First-principles data

half-Heusler TiCoSb (F-43m), -1.2% biaxial strain in the (001) plane by DFT-LDA (remark: doubtful) → directionally averaged hole effective mass (harmonic mean) 0.781 m_e [measured: unstrained TiCoSb (half-Heusler C1b, F-43m): hole mass = 0.59 m_e (single crystal, light holes, ARPES)]
rock salt barium monoselenide (Fm-3m), under uniaxial strain of -1.5% in the [110] direction, other dimensions fixed by TASK (remark: doubtful) → electron effective mass m* 0.41 m_e
TaCo2Ag (P4/mmm) by DFT (PBE) (remark: doubtful) → D(E) averaged from about 0.2 eV below to about 0.2 eV above EF 0.156 states/eV per atom
layered LiRhO2 (R-3m) by PW91 → lowest zone-center optical phonon frequency (negative if imaginary) 151.2 cm^-1
cooperite (platinous sulfide) by DFT-LDA → ΔEf -0.5 eV per atom [measured: formation enthalpy = -81.6 kJ/mol (cooperite)]
AuInSb (P4/nmm) by DFT (r2SCAN) → mean atomic volume 25 Å3/atom
ZrPd2Si2 (I4/mmm), on the lattice of ZrNi2Si2 by DFT-LDA → D(E) averaged from about 0.2 eV below to about 0.2 eV above EF 0.507 states/eV per atom
CsCl-type RbI (Pm-3m) by DFT-LDA → mean atomic volume 39 Å3/atom [measured: RbI (Fm-3m): volume = 49.21 Å³/atom (diffraction)]
Al3BN2P2 (P-4m2), +2.4% uniaxial strain along [001], other dimensions held by DFT-LDA (remark: doubtful: the gap is so narrow that the bands may be crossed or inverted) → calculated minimum direct band gap 0.310 eV
NbWMo2 (Fm-3m) by DFT-LDA → ΔEf -0.1 eV per atom
ceria (ceric oxide) (Fm-3m), external pressure of 10 GPa by DFT (PBEsol) → lowest zone-center optical phonon frequency (negative if imaginary) 317.8 cm^-1, direction-averaged lattice contribution to the thermal conductivity at 300 K 27.97 W/(m·K), orientation-averaged phonon thermal conductivity at 300 K for isotopically pure material 28.06 W/(m·K) [measured: CeO2 (cubic, Fm-3m) at ambient pressure: thermal conductivity = 12.1 W/(m K)]
delta-TiH2 (Fm-3m) by rev-vdW-DF2 → ΔEf -0.5 eV per atom [measured: formation enthalpy = -144 kJ/mol (cubic, 298 K)]
zinc blende Sn0.5Ge0.5, (001) biaxial strain, ε = -0.8% by GFN1-xTB (tight binding) → elastic strain energy 0.783 meV per atom, average in-plane normal stress (+ tensile, − compressive) -0.569 GPa
InYAl2N4 (I-4) by PET-MAD-S 1.6 (machine-learned potential) → Voigt–Reuss–Hill shear modulus 63.95 GPa, polycrystalline Young's modulus (Hill) 169.0 GPa, C11 231.0 GPa, C12 126.2 GPa, C13 138.5 GPa, C33 166.9 GPa
La3ScAs4 (Pm-3m) by DFT (PBEsol) → density 5.922 g/cm3, nearest-neighbor distance averaged over all atoms 2.988 Å, unit-cell edge length a 5.977 Å, average distance d_avg from Sc to the 6 nearest atoms 2.988 Å, average distance d_avg from La to the 6 nearest atoms 2.988 Å
elemental gallium (Ga) (Cmce), external pressure of 20 GPa by DFT (PBE) → mean atomic volume 16 Å3/atom [measured: Ga (Cmce) at ambient pressure: volume = 19.59 Å³/atom (diffraction)]
graphite (C) (P63/mmc), -1.2% biaxial strain in the (0001) plane by rev-vdW-DF2 → unit-cell edge length a 2.436 Å, cell length c 6.564 Å, density 2.366 g/cm3, nearest-neighbor distance averaged over all atoms 1.406 Å, shortest bond length from C to its first coordination sphere 1.406 Å, longest C bond length in the first coordination shell 1.406 Å [measured: unstrained C (hexagonal diamond, P63/mmc): density = 3.51 g/cm³ (theoretical density); unstrained C (hexagonal graphite, P63/mmc): a = 2.461, c = 6.709 Å (293 K, average of several determinations, X-ray diffraction)]
MgZn2Te3 (I-4m2) by DFT (PBEsol) → calculated band gap Eg 1.4 eV
β-Sn (I41/amd), +3% biaxial strain in the (001) plane by DFT (PBE) → ωp ∥ c 8.166 eV, orientationally averaged ρλ figure of merit 8.331 10⁻¹⁶ Ω m², ρλ figure of merit for basal-plane transport 7.820 10⁻¹⁶ Ω m², c-axis resistivity–mean free path product 9.585 10⁻¹⁶ Ω m²
LiCd (Fd-3m), at the lattice parameters of LiAl by LDA (VWN) → D(E) averaged from about 0.2 eV below to about 0.2 eV above EF 0.294 states/eV per atom, Fermi velocity averaged over the Fermi surface 10.99 10⁵ m/s
ZrTiN2 (R-3m) by DFT (PBEsol) → C13 191.8 GPa, C33 465.6 GPa, C44 204.8 GPa, Poisson's ratio (Voigt–Reuss–Hill average) 0.244, polycrystalline longitudinal sound velocity 8.750 km/s, transverse acoustic velocity vT in polycrystalline form 5.093 km/s
AlB2-type tantalum diboride by DFT (PBEsol) → ΘD (elastic) 659.8 K [measured: Debye temperature = 452 K (calorimetric, low-temperature heat capacity)]
B2AsSb (P-4m2) by DFT (PBEsol) → K0 120 GPa
ordered Cs0.25Na0.75F (Pm-3m) by DFT (PBEsol) → ΘD (elastic) 294.0 K